In (space group No. 139) (under an applied pressure of 2 GPa) was studied in GGA-PBEsol, where its density equals 7.766 g/cm³, its mean distance to the nearest neighbour equals 3.242 Å and its change in volume equals -4.076 %. In experiments on In (distorted ccp, I4/mmm) at ambient pressure, the density is 7.31 g/cm³. Within r²SCAN, ZrMoSi₂ (space group No. 166) is found to have a volume of 17 Å³/atom. Within r²SCAN, NaNbS₂ (space group No. 194) (under uniaxial strain of -1.5% in the [0001] direction) is found to have an electron effective mass of 0.58 m_e. C11b TaNi₂ was studied in r²SCAN, where its density of states within about 0.2 eV of the Fermi level equals 0.393 states/eV per atom and its mean Fermi velocity equals 4.523 10⁵ m/s. Within GGA-PBEsol, wurtzite ZnO (space group P63mc) (+1% uniaxial strain along [0001]) is found to have a mean transverse strain of -0.333 %. Within GW (G0W0@PBE), antifluorite K2Se (space group Fm-3m) (at 2 GPa) is found to have a calculated band gap of 4.0 eV. TiWMoAl₅ (space group No. 123) was studied in GGA-PBEsol, where its volume equals 15 Å³/atom. Hf2CP (space group R-3m) was studied in GGA-PBEsol, where its resistivity times mean free path, ρλ (in the basal plane) equals 10.10 10⁻¹⁶ Ω m² and its resistivity times mean free path, ρλ (along c) equals 27.97 10⁻¹⁶ Ω m². Within GGA-PBEsol, B1 ScS (+3% biaxial strain parallel to (111), zero out-of-plane strain) (remark: doubtful) is found to have a resistivity from phonons at 300 K (in the basal plane) of 45.94 μΩ cm, a resistivity from phonons at 300 K (along c) of 45.48 μΩ cm, an electron-phonon coupling constant λ of 1.116 and an electrons' mean free path at 300 K of 2.062 nm. When unstrained ScS (Fm-3m) is measured, the resistivity is 20 μΩ cm (300 K). When unstrained ScS (rocksalt, Fm-3m) is measured, the electron–phonon coupling constant is 0.61 (ceramic, by McMillan's formula, specific heat with McMillan formula). Sr3CdO4 (space group Pm-3m) was studied in GGA-PBEsol, where its volume equals 16 Å³/atom. Within GGA-PBE, HfZr₂N₃ (space group No. 164) is found to have a density of states within about 0.2 eV of the Fermi level of 0.318 states/eV per atom. C54-TiSi₂ (under an applied pressure of 4 GPa) was studied in GGA-PBEsol (remark: without LO-TO splitting), where its highest zone-center phonon equals 458 cm-1.